DFT results

compound & space group & system & method & remark & result & experiment \\
\hline
GeS$_{2}$ (germanium disulfide) & P6$_{2}$22 & - & DFT (PBEsol) & - & hole mass (harmonic mean over directions) 1.254 m_e & - \\
ZnZr$_{2}$ & I4/mmm & - & MACE-MPA-0 (machine-learned potential) & - & formation energy -0.2 eV/atom & - \\
rhombohedral perovskite lanthanum aluminate & - & uniaxial strain ε = +2% along [0001] & HSE06+D3(BJ) & - & calculated band gap 5.5 eV & unstrained LaAlO3 (R-3c): band gap = 5.6 eV (single crystal, optical measurement) \\
NbC (niobium carbide) & P6$_{3}$mc & - & DFT (PBEsol) & - & density 7.004 g/cm³; mean distance to the nearest neighbour 2.110 Å; lattice constant a 3.647 Å; lattice constant c 12.96 Å; mean distance from the Nb site to its 4 nearest neighbours 2.128 Å & NbC (face-centred cubic, Fm-3m): density = 7.85 g/cm³ \\
ordered Mg$_{0.5}$Zn$_{0.5}$O & R3m & - & DFT (PBEsol) & - & electron effective mass 0.24 m_e & - \\
ordered Si$_{0.5}$Sn$_{0.5}$ & Pmm2 & - & DFT (PBE) & - & density 4.379 g/cm³; mean distance to the nearest neighbour 2.582 Å; lattice constant a 4.259 Å; lattice constant b 4.298 Å; lattice constant c 12.16 Å; mean distance from the Sn site to its 4 nearest neighbours 2.670 Å & - \\
Li2Pb2Mg2O5 & P-3m1 & on the lattice of Li2Ba2Mg2O5 & DFT (PBE) & - & mean distance to the nearest neighbour 2.294 Å; mean distance from the Pb site to its 6 nearest neighbours 2.636 Å & - \\
PtSi (platinum silicide) & Pm$\bar{3}$m & - & DFT (PBEsol) & doubtful: it includes the strain energy of another functional's geometry & formation energy -0.3 eV/atom & PtSi (Pnma): formation enthalpy = -120 kJ/mol, or -0.62 eV/atom (298.15 K) \\